DFT results

formula  symmetry  system  method  remark  formation energy [eV per atom]  measured
CoPd<sub>4</sub>Mg<sub>5</sub>  #123  -  TPSS  doubtful: it includes the strain energy of another functional's geometry  -0.5  -
PdHf<sub>4</sub>  #139  -  r2SCAN  -  -0.3  -
GaAlPt<sub>2</sub>NiTi  #25  Pmm2 atomic arrangement with 0% mixed pairs  r2SCAN+rVV10  doubtful: it includes the strain energy of another functional's geometry  -0.7  -
VSnPtS6  Cm  -  rev-vdW-DF2  -  -0.6  -
CuRh<sub>2</sub>Zr  #139  -  r2SCAN  -  -0.6  -
Al<sub>3</sub>NiOs<sub>2</sub>U<sub>3</sub>  #189  -  LDA  doubtful: it includes the strain energy of another functional's geometry  -0.2  -
LaKTe<sub>4</sub>  #125  -  PBEsol  -  -1.0  -
PtTaSSe<sub>3</sub>  #156  -  LDA  -  -0.6  -
GaPt<sub>4</sub>Y<sub>4</sub>  #12  -  LDA  -  -1.2  -
Ta2Sn2S6TeSe  Cm  -  PBEsol  -  -0.6  -
ordered Mg<sub>0.25</sub>Cd<sub>0.5</sub>Zn<sub>0.25</sub>Te  #160  R3m atomic arrangement with 20% mixed pairs  LDA  doubtful: it includes the strain energy of another functional's geometry  -0.4  -
Cu<sub>3</sub>AsS<sub>3</sub>Se  #38  -  r2SCAN-L  doubtful: it includes the strain energy of another functional's geometry  -0.2  -
In6GaAs6Sb  R3m  -  PBEsol  -  -0.2  -
Ta4WMo3  C2/m  -  WC  doubtful: it includes the strain energy of another functional's geometry  -0.2  -
ordered Na<sub>0.75</sub>Li<sub>0.25</sub>GaC  #187  -  MS2  -  0.5  -
Nb<sub>2</sub>Zr<sub>2</sub>Ge<sub>3</sub>  #12  -  PBEsol  -  -0.5  -
BaAu2SiS3Se  C2  C2 order with 50% unlike pairs  BEEF-vdW  doubtful: it includes the strain energy of another functional's geometry  -0.9  -
PtWS<sub>2</sub>Se<sub>2</sub>  #6  -  r2SCAN+D3(BJ)  doubtful: it includes the strain energy of another functional's geometry  -0.3  -
Ti<sub>3</sub>S<sub>4</sub>Te<sub>2</sub>  #156  -  PET-MAD-S 1.6 (machine-learned potential)  doubtful: it includes the strain energy of another functional's geometry  -1.3  -
MgCo6GaC2  Fm-3m  spins ferromagnetic  PBEsol  -  -0.2  -
Zr<sub>3</sub>NbSe<sub>5</sub>Te<sub>3</sub>  #156  -  HSE06+D3(BJ)  doubtful: it includes the strain energy of another functional's geometry  -1.1  -
Ga<sub>2</sub>IrZr<sub>5</sub>  #139  -  PBEsol  -  -0.5  -
C6H6N2O4S  Cc  -  r2SCAN+D3(BJ)  -  -0.3  -
SnS<sub>2</sub>  #227  -  PBEsol+D3(BJ)  doubtful: it includes the strain energy of another functional's geometry  -0.6  SnS2 (P-3m1): formation enthalpy = -153 kJ/mol